DFT results

crystal & space group & system & functional & remark & result & expt. \\
\hline
Cu$_{2}$CdGeSe$_{2}$Te$_{2}$ & Fmm2 & -1.6% uniaxial strain parallel to [100] & HSE06 & doubtful & calculated smallest direct gap 0.589 eV & - \\
SrIrNi & Imma & +1.6% uniaxial strain along [100], other dimensions held & LDA & - & density of states within about 0.2 eV of the Fermi level 0.790 states/eV per atom & - \\
Tl$_{2}$NaSbO$_{4}$ & I-4 & - & B1WC & - & calculated smallest direct gap 3.123 eV & - \\
Hf$_{2}$TaCo$_{9}$ & R-3m & (0001)-plane biaxial strain: +0.75% & r²SCAN & - & volume 12 Å³/atom & - \\
Sc2In2SeS5 & Cm & - & r²SCAN+D3(BJ) & - & mean electron effective mass 0.25 m_e & - \\
YAu$_{3}$B$_{2}$ & P6/mmm & - & HSE06 & - & calculated band gap 0.0 eV & - \\
Hg6SSeTe4 & #156 & - & MACE-MPA-0 (machine-learned potential) & - & lowest optical phonon at the zone centre (negative if imaginary) 15.40 cm⁻¹ & - \\
Ca$_{3}$MgGe$_{6}$ & Pm & - & HSE06 & - & calculated band gap 0.0 eV & - \\
Pb$_{6}$STe$_{5}$ & C2/m & (010)-plane biaxial strain: +2% & PBEsol & - & volume 33 Å³/atom & - \\
ZrTeSe$_{4}$ & C2/m & (100)-plane biaxial strain: +3% & LDA & - & volume 26 Å³/atom & - \\
GdMnSi & P4/nmm & (100)-plane biaxial strain: +1% & PET-OMat-S (machine-learned potential) & - & energy relative to the unstrained cell 1.333 meV/atom; mean in-plane stress, positive in tension 1.105 GPa & - \\
InAl3BP5 & R3m & - & PBEsol & doubtful: the gap is so narrow that the bands may be inverted & mean electron effective mass 0.19 m_e & - \\
MnPt4CoNi3 & Imm2 & +1% biaxial strain in the (001) plane & r²SCAN & - & density of states within about 0.2 eV of the Fermi level 0.790 states/eV per atom; spin polarisation near the Fermi level -37.51 %; largest spin moment on one atom 3.856 μB; energy relative to the unstrained cell 3.002 meV/atom; mean in-plane stress, positive in tension 3.479 GPa & - \\
Zr$_{2}$MnS$_{4}$ & Fd-3m & opposite spins on successive (001) layers & LDA & doubtful: it includes the strain energy of another functional's geometry & energy relative to the ferromagnetic start 16.89 meV per Mn atom & - \\
K$_{2}$Na$_{2}$CuPdS$_{4}$ & Cm & - & MACE-MPA-0 (machine-learned potential) & - & formation energy -0.8 eV/atom & - \\
Hf2TiVO8 & Pmmn & - & r²SCAN & - & largest spin moment on one atom 0.976 μB; energy relative to the Imm2 order -1.339 meV/atom & - \\
C$_{2}$N$_{2}$S$_{2}$Se & Pnma & (001)-plane biaxial strain: +2.4% & r²SCAN+D3(BJ) & - & longest distance from C to its first shell of neighbours 1.163 Å; strain normal to the (001) plane -2.274 % & - \\
Sc$_{4}$RuCo & I422 & pressure: 4 GPa & LDA & - & volume 17 Å³/atom & - \\
TaGe2 & C2/m & - & PBEsol & - & calculated band gap 0.0 eV & TaGe2 (C40, P6222): band gap 0 eV (a metal, no gap) \\
Zr$_{4}$Ni$_{5}$Ag$_{3}$Sn$_{4}$ & P-43m & - & vdW-DF2 & - & calculated band gap 0.0 eV & - \\
CdPb$_{4}$Se$_{5}$ & I4/mmm & - & LDA & doubtful: the gap is so narrow that the bands may be crossed or inverted & calculated smallest direct gap 0.473 eV & - \\
MgTiO$_{3}$ & R32 & R32-ordered, unlike-pair fraction 75% & MACE-MPA-0 (machine-learned potential) & - & volume 11 Å³/atom & MgTiO3 (R-3): volume 10.25 Å³/atom (diffraction) \\
Fe$_{2}$Pd$_{3}$Ni$_{3}$ & Pm & - & LAK & - & calculated band gap 0.0 eV & - \\
Ti2W3Ni & C2 & - & PBEsol & - & formation energy 0.1 eV/atom & - \\